Simulation summary

Formula  Space group  Case  Functional  Remark  Volume per atom [A^3/atom]  measured
zinc-blende GaN  -  at a pressure of 4 GPa  r²SCAN  -  11.5  GaN (P63mc) at ambient pressure: volume 11.52 Å³/atom (diffraction)
MnO3Zr  R3c, rhombohedral  -  MACE-MPA-0 (machine-learned potential)  -  13.1  -
Sb4SeTe5  Cm  -  PBE+D3(BJ)  -  30.1  -
CdMnSeTe  R-3m  -  GGA-PBE  doubtful: it relaxed to a cell whose proportions differ from the given one's by over 8%  24.5  -
SiC11  P-6m2  -  rev-vdW-DF2  -  10.0  -
AlBN2  P3m1, trigonal  at a pressure of 8 GPa  LDA  -  7.8  -
As2FeKNi  I-4m2, tetragonal  -  PET-OMat-S (machine-learned potential)  -  19.9  -
Ba2O6ScTa  Pmm2, orthorhombic  uniaxial [100] strain of +1.5%  GGA-PBE  -  14.5  -
AlInN2  R-3m, rhombohedral  -  GGA-PBEsol  -  10.4  -
Ge4Ni2PdPt  Pm, monoclinic  -1% (001) biaxial strain  GGA-PBEsol  -  14.4  -
hexagonal close-packed Rh  -  uniaxial [11-20] strain of +2.4%  GGA-PBE  -  14.2  unstrained Rh (Fm-3m): volume 13.75 Å³/atom (diffraction)
Al2O8TaV  Cm, monoclinic  -  GGA-PBE  -  11.6  -
AgBiCl6Cs2 double perovskite  -  -1.2% (111) biaxial strain  LDA  -  28.9  unstrained AgBiCl6Cs2 (Fm-3m): volume 31.43 Å³/atom (293 K, diffraction)
cubic CsPbBr3  Pm-3m  -1.5% biaxial strain in the (111) plane  GGA-PBEsol  -  40.0  unstrained CsPbBr3 (Pm-3m): volume 40.45 Å³/atom (diffraction)
Si4Ti3Zr  Pm, monoclinic  +1.2% (001) biaxial strain  PET-OMAD-S (machine-learned potential)  -  15.5  -
CoI4Ni  C2/m, monoclinic  -  rev-vdW-DF2  -  27.7  -
PtSi  Pm-3m, cubic  at a pressure of 12 GPa  GGA-PBEsol  -  13.5  PtSi (Pnma) at ambient pressure: volume 14.79 Å³/atom (diffraction)
NbSiC2  P63mc  at 10 GPa  r²SCAN  -  11.8  -
MoB2  P63/mmc  -  GGA-PBEsol  -  9.0  MoB2 (P6/mmm): volume 8.14 Å³/atom (diffraction)
polar orthorhombic O2Zr  -  uniaxial [100] strain of -2.4%  GGA-PBEsol  -  11.1  unstrained O2Zr (Pca21): volume 11.28 Å³/atom (diffraction)
HfS8Zr3  Cmmm, orthorhombic  -  MACE-MPA-0 (machine-learned potential)  doubtful: it relaxed to a cell whose proportions differ from the given one's by over 8%  20.4  -
SiGe5N8  Cc  -  r²SCAN  -  12.0  -
FeLaNi4  P-6m2, hexagonal  +0.75% (0001) biaxial strain  MACE-MPA-0 (machine-learned potential)  -  14.8  -
Ru  Fm-3m  -  GGA-PBE  -  13.8  Ru (P63/mmc): volume 13.55 Å³/atom (diffraction)